First-principles data

When monoclinic GaPtRh6 (C2/m) is calculated with r²SCAN, the intraband plasma frequency is 3.61 eV, the root-mean-square Fermi velocity is 2.47 ×10⁵ m/s, the resistivity–mean free path product (ρλ) is 10.6 ×10⁻¹⁶ Ω m², the lowest Drude plasma frequency is 3.19 eV, the largest principal plasma frequency is 3.80 eV and the ρλ product along the best axis is 9.53 ×10⁻¹⁶ Ω m². When tetragonal Ga8Ir4B (I41/acd) is calculated with r²SCAN, the calculated Eg is 0.00 eV. When orthorhombic Ti6NiN4 (Cmcm) is calculated with r²SCAN, the shear modulus G is 140 GPa, the Young's modulus is 352 GPa, the negative ratio of transverse to axial strain is 0.25, the mass density is 5.55 g/cc, the inverse volume compressibility is 237 GPa and the AU is 0.07. We ran r²SCAN on orthorhombic TiZr2N (Immm) and found that its ε1 at 633 nm is 0.70 and its ε2 at 633 nm is 22. We ran r²SCAN on rhombohedral ordered Mg0.25Zn0.75Rh (R-3m) and found that its λ at the reflectance dip is 570 nm and its reflectance at the dip is 45 %. When tetragonal Ni2ScSi3 (I4/mmm) is calculated with r2SCAN + SOC, the Sc orbital moment for magnetization along the c axis is 0.002 μB and the orbital magnetic moment of scandium with spins along the a axis is 0.001 μB. We ran r²SCAN on monoclinic RhCaSi (P21/c) and found that its ρλ along the worst axis is 58.4 ×10⁻¹⁶ Ω m². We ran r²SCAN on HfTe (Pnma) and found that its Hf 5d PDOS at EF (states/eV/Hf atom) is 0.55, its Te 5s PDOS at EF (states/eV/Te atom) is 0.012 and its Te 5p PDOS at EF (states/eV/Te atom) is 0.045. When orthorhombic Bi4Ba3Li4 (Immm) is calculated with r2SCAN+rVV10, the intraband plasma frequency is 1.34 eV, the root-mean-square Fermi velocity is 3.80 ×10⁵ m/s, the resistivity–mean free path product (ρλ) is 113 ×10⁻¹⁶ Ω m², the lowest Drude plasma frequency is 0.56 eV, the largest principal plasma frequency is 1.92 eV and the ρλ product along the best axis is 61.2 ×10⁻¹⁶ Ω m². We ran r²SCAN on tetragonal CuFeGe (P4/nmm) and found that its Fe 3d PDOS at EF (states/eV/Fe atom) is 0.69, its Cu 3d PDOS at EF (states/eV/Cu atom) is 0.16, its Ge 4s PDOS at EF (states/eV/Ge atom) is 0.053 and its Ge 4p PDOS at EF (states/eV/Ge atom) is 0.44. Measurements on C8H8N2O3 (P-1) find a volume of 9.53 Å³/atom (130 K, diffraction). We ran r2SCAN+rVV10 on triclinic C8H8N2O3 (P-1) and found that its volume is 9.1 Å^3/atom. When monoclinic HfSc5As6 (C2/m) is calculated with r²SCAN, the L* is 71, the a* value is -1, the color parameter b* is 1 and the CIELAB chroma C* is 2. We ran r²SCAN on Ta2Ru3Pt2 (C2/m) and found that its absorptive part ε2 of the interband dielectric function averaged from 800 to 2500 nm is 60. When monoclinic ThRb4O4 (C2/m) is calculated with r2SCAN shifted to the HSE06 gap, the static index of refraction (electronic only) is 1.79, the electronic dielectric constant is 3.19, the RI at 589 nm is 1.85, the optical anisotropy Δn in the long-wavelength limit is 0.031, the refractive-index anisotropy at 589 nm is 0.040 and the photon energy hν at the 1 per micron onset of direct absorption is 2.70 eV. When CsKUCl6 (P-31c) is calculated with r2SCAN+U shifted to the HSE06 gap, the photon energy hν at the 1 per micron onset of direct absorption is 4.88 eV, the calculated excess of the optical onset over the energy gap is 1.54 eV, the photon energy hν at the 10 per micron onset of direct absorption is 4.96 eV, the direct absorption coefficient at 589 nm is 0.00 per μm and the theoretical maximum power conversion efficiency of a 0.5 μm thick solar cell from direct absorption is 0.1 %. When Sc3InB4 (Pmmm) is calculated with r²SCAN, the 2p-projected electron count per B site in the occupied bands is 2.6 and the occupied B 2p band center relative to the Fermi level is -3.63 eV. When Ti5Ru6Al (Immm) is calculated with r²SCAN, the unscreened intraband plasma energy is 3.70 eV, the lowest unscreened intraband plasma energy over electric-field directions is 3.42 eV, the energy of the lowest plasmon mode is 11.38 eV, the solar absorptance of an opaque sample is 44 %, the visible light transmittance of a 10 nm film is 11 % and the width of the hyperbolic region is 0.00 eV. When Sc3Cu8Ag (P3m1) is calculated with r²SCAN, the shear modulus G is 47.0 GPa, the Young's modulus is 125 GPa, the negative ratio of transverse to axial strain is 0.33, the mass density is 7.26 g/cc, the inverse volume compressibility is 123 GPa and the AU is 0.07. We ran r²SCAN on tetragonal Au4CuMn (P4/mmm) and found that its dNN(Cu–Au) is 2.71 Å and its dNN(Mn–Au) is 2.75 Å. When rozenite (FeSO4·4H2O) is calculated with r2SCAN+U+rVV10, the electron density-of-states effective mass is 13 mₑ, the electron effective density of states (Nc) at 300 K is 1.1e+21 cm^-3, the energy offset of the next same-spin conduction band is 0.00 eV, the mh* (DOS) is 27 mₑ, the VB effective density of states at 300 K is 3.5e+21 cm^-3 and the E(VB) − E(VB−1) in the spin channel of the valence-band maximum is 0.00 eV. We ran r2SCAN+rVV10 on ScHBr2 (R3m) and found that its calculated smallest valence-to-conduction band separation at the same k-point is 3.01 eV. We ran r²SCAN on rhombohedral RhNb4 (R-3m) and found that its ε″ (interband, 0.5 eV) is 107, its ε″ (interband, 0.75 eV) is 82, its ε″ (interband, 1 eV) is 64, its ε″ (interband, 1.25 eV) is 58, its ε″ (interband, 1.5 eV) is 53 and its ε″ (interband, 2 eV) is 33. We ran r2SCAN+rVV10 on monoclinic UH2Br2 (C2/m) and found that its calculated Eg is 0.58 eV. When tetragonal AuPt4Sr2As3 (P-4m2) is calculated with r²SCAN, the absorptive part ε2 of the interband dielectric function averaged from 800 to 2500 nm is 21. We ran r2SCAN+U+rVV10 on CrV16O41 (Pmm2) and found that its magnetization M is 0.07 Bohr magnetons per atom. When Cs3Au2Br (P4/mmm) is calculated with HSE06, the calculated smallest valence-to-conduction band separation at the same k-point is 2.59 eV, the bandgap calculated with spin–orbit coupling (SOC) is 1.98 eV and the calculated direct band gap with SOC is 2.28 eV. When orthorhombic PdMg4Sr (Pmma) is calculated with r²SCAN, the ε″ (interband, 3 eV) is 4.2 and the ε″ (interband, 5 eV) is 2.3. When Sr2Cu3Ga4Ge (P-4m2) is calculated with r²SCAN, the dNN(Cu–Ga) is 2.49 Å, the dNN(Ga–Ge) is 2.59 Å and the dNN(Sr–Ga) is 3.24 Å. We ran r2SCAN+rVV10 on monoclinic Yb2TbPrS6 (P21/m) and found that its dNN(Yb–S) is 2.63 Å, its dNN(Tb–S) is 2.70 Å and its dNN(Pr–S) is 2.92 Å. We ran r2SCAN + SOC on BaThN2 (P63/mmc) and found that its VB spin splitting is 0.00 meV, its coefficient α of the SOC-induced valence-band spin splitting is 0.00 eV Å, its SOC-induced conduction-band spin splitting is 0.00 meV and its SOC-induced spin-splitting parameter α (conduction band) is 0.00 eV Å. When Sc2Rh5SnSi2 (P4/mbm) is calculated with r²SCAN, the N(EF) is 0.40 per eV per atom. We ran r2SCAN+rVV10 on monoclinic CrSc2Tl3Te6 (C2/m) and found that its ρλ along the worst axis is 323 ×10⁻¹⁶ Ω m² and its transport spin polarisation is 17 %.